crystal & symmetry & case & method & remark & result & measured \\
\hline
Cu3PSe4 & Pmn21 & - & evGW0@r2SCAN & - & calculated maximum gap around the Fermi energy 0.467 eV; calculated energy separation between the highest filled and lowest empty states 0.467 eV & band gap 1.35 eV (optical band gap) \\
chalcopyrite CuGaSe2 & - & molybdenum at the copper position, sublattice concentration 1/8 & HSE & - & calculated maximum gap around the Fermi energy 0.520 eV; calculated energy separation between the highest filled and lowest empty states 0.000 eV & undoped CuGaSe2 (chalcopyrite, I-42d): band gap 1.68 eV (300 K) \\
AlBiO4 & Cmmm & neutral vacant aluminum site, supercell size: 24 atoms & HSE & - & calculated maximum gap around the Fermi energy 0.441 eV; calculated energy separation between the highest filled and lowest empty states 0.000 eV; net spin magnetization integrated over the cell 3 μ_B; highest spin moment of any atom 0.570 μ_B & - \\
layered hexagonal MgMoN2 & - & scandium at the magnesium position, with 12.5% scandium & DD-PBE0 & doubtful & calculated maximum gap around the Fermi energy 0.691 eV; net spin magnetization integrated over the cell 0.500 μ_B; highest spin moment of any atom 0.063 μ_B & - \\
Ag4Br3I & I-42m & - & HSE & - & calculated maximum gap around the Fermi energy 2.427 eV; calculated energy separation between the highest filled and lowest empty states 2.427 eV & AgBr0.75I0.25 (alloy, Fm-3m): band gap 2.45 eV (4.2 K, analysis of the indirect optical absorption edge) \\
HgZn7SeTe7 & Pm & - & HSE & - & calculated maximum gap around the Fermi energy 1.450 eV; calculated energy separation between the highest filled and lowest empty states 1.450 eV & - \\
CaGeO3 wollastonite & P-1 & - & DFT-LDA & - & calculated maximum gap around the Fermi energy 3.545 eV; calculated energy separation between the highest filled and lowest empty states 3.545 eV & - \\
KMgCl3 & P4/mbm & - & RS-DDH & - & calculated maximum gap around the Fermi energy 7.734 eV; calculated energy separation between the highest filled and lowest empty states 7.734 eV & - \\